Calculated properties

crystal	symmetry	system	theory	remark	result	experimental value
TaMnP	Pnma, orthorhombic	-	PBE	-	maximum site-projected spin moment 0.420 μB	-
YMnCuSb2	I-4m2	-	SevenNet-0 (machine-learned potential)	not the ground state	bulk modulus B$_0$ 63 GPa	-
Cu$_2$SnTe$_3$	Cmc2$_1$, orthorhombic	+2% isotropic strain within the (001) plane	HSE06	doubtful	theoretical direct band gap 0.445 eV	-
Co4Pd3Ni2	C2/m	-	EAM (force field)	-	average volume per atom 12.5 Å3/atom	-
Mg2VO3	Immm	+2% uniaxial strain along [010]	N12-SX	-	net magnetic moment μ 0.00 μB per atom	-
V2WO8	Cmm2	+0.5% biaxial strain in the (001) plane	AM05	-	theoretical direct band gap 1.332 eV	-
Ca$_3$ScAu$_4$	P4/mmm, tetragonal	-3% isotropic strain within the (001) plane	PBEsol	doubtful	strain-induced change in total energy 11.11 meV per atom	-
Mn$_7$Si	Fm$\bar{3}$m, cubic	-	TM	doubtful	DOS within ~0.2 eV of E$_F$ 0.860 states/eV per atom; spin polarisation in the vicinity of the Fermi level -21.38 %; maximum site-projected spin moment 3.470 μB	-
Bi2Te3	P-3m1	+2% biaxial strain in the (0001) plane	mBEEF	-	theoretical direct band gap 0.677 eV	unstrained Bi2Te3 (R-3m): smallest direct gap = 0.18 eV
Fe$_2$Co	P$\bar{3}$m1, trigonal	+1.2% isotropic strain within the (0001) plane	MEAM (force field)	-	average volume per atom 11.8 Å3/atom	-
NaAlSiO$_4$	C2, monoclinic	-	PBEsol	-	average volume per atom 13.5 Å3/atom	NaAlSiO4 (P32): volume = 13.44 Å³/atom (300 K, diffraction)
HfZr$_2$Ni$_4$Ge$_2$Si$_2$	Immm, orthorhombic	-	HSE06	-	ΔE$_f$ -0.87 eV/atom	-
MoPt3	R-3m	-	HSE06	-	average volume per atom 15.1 Å3/atom	-
Cs$_2$CaMn$_2$Te$_4$	C2/m, monoclinic	-	r2SCAN	-	theoretical direct band gap 2.180 eV	-
Hf$_4$InC$_2$Sb	P$\bar{6}$m2, hexagonal	-	r²SCAN+rVV10	doubtful: it includes the strain energy of another functional's geometry	ΔE$_f$ -0.88 eV/atom	-
TaV$_5$	P$\bar{3}$m1, trigonal	-	OFR2	-	average volume per atom 13.9 Å3/atom	-
Pb$_3$Cd$_2$S$_5$	I4/mmm, tetragonal	-	HSE06	-	theoretical band gap 1.17 eV	-
Rb$_3$VSeTe$_3$	R3m, rhombohedral	-	PBEsol+DMFT	-	largest screened d-shell local moment in the paramagnetic phase 0.009 μB; largest instantaneous d-electron local moment 1.777 μB	-
Ti$_3$MoCo$_2$Cu$_2$	P4mm, tetragonal	-	r2SCAN	-	average volume per atom 13.4 Å3/atom	-
La$_2$Bi$_2$In$_2$O	I4/mmm, tetragonal	-	PBEsol	-	DOS within ~0.2 eV of E$_F$ 0.547 states/eV per atom; G$_{VRH}$ 12.68 GPa; Young's modulus E in the Hill approximation 34.88 GPa; elastic stiffness c11 63.34 GPa; elastic stiffness c12 35.82 GPa; elastic stiffness c13 29.20 GPa	-
Sc$_2$Si$_3$Ge	Pm, monoclinic	-	r2SCAN	-	ρ$_{calc}$ 3.958 g cm⁻³; average nearest-neighbour interatomic distance 2.588 Å; unit-cell parameter a 3.784 Å; b-axis length 3.693 Å; c 7.646 Å; conventional unit cell angle β 104.3 deg	-
La$_3$Y$_3$P$_2$As$_4$	C2, monoclinic	uniaxial [010] strain of +1.5%	r2SCAN	-	DOS within ~0.4 eV of E$_F$ 0.085 states/eV per atom; strain-induced change in total energy 2.062 meV per atom; uniaxial tensile stress (negative in compression) 1.670 GPa	-
C$_{54}$H$_{58}$Si$_2$	P$\bar{1}$, triclinic	-	LDA	-	reciprocal of the direction-averaged inverse hole effective mass 1.572 m0	-
Mg$_4$Cd$_4$S$_7$Se	P3m1, trigonal	-	r2SCAN	-	ΔE$_f$ -1.20 eV/atom	-
YAlCl$_6$	C2, monoclinic	+2% isotropic strain within the (001) plane	v2-sregTM	-	theoretical band gap 4.63 eV	-
Al$_6$N$_2$P$_3$As	P3m1, trigonal	-	PBEsol	-	average volume per atom 17.2 Å3/atom	-
PtCu$_3$Al$_6$	P3m1, trigonal	+2.4% isotropic strain within the (0001) plane	r2SCAN	-	out-of-plane strain ε$_⊥$ for the (0001) orientation -1.002 %	-
Mg$_4$La$_4$CdHg$_3$In$_4$	P$\bar{4}$3m, cubic	in the Mg$_4$La$_4$Zn$_3$CdIn$_4$ lattice	HSE06	-	theoretical band gap 0.00 eV	-
CoPd$_2$	C2/m, monoclinic	ferromagnetic (010) planes stacked antiferromagnetically	AM05	-	theoretical band gap 0.00 eV	-
Pb$_2$MgZnS$_4$	Pmm2, orthorhombic	-	LDA	-	conduction-band effective mass 0.31 m0	-
Hf$_4$N$_2$AsS	P$\bar{6}$m2, hexagonal	-	MACE-MPA-0 (machine-learned potential)	-	bulk modulus B$_0$ 159 GPa	-
YCuNiGe$_2$	I$\bar{4}$m2, tetragonal	-	MACE-MPA-0 (machine-learned potential)	-	G$_{VRH}$ 48.30 GPa; Young's modulus E in the Hill approximation 126.1 GPa; elastic stiffness c11 181.1 GPa; elastic stiffness c12 55.97 GPa; elastic stiffness c13 83.42 GPa; elastic stiffness c33 161.9 GPa	-